Simulation summary

1. Al [Fm-3m]: GGA-PBEsol volume 16.1 Å³/atom; vs experiment: volume = 16.41 Å³/atom (diffraction)
2. BeCd4Zn3Te8 [Pm], (100) in-plane biaxial strain of -2%: PET-MAD-S 1.6 (machine-learned potential) volume 30.2 Å³/atom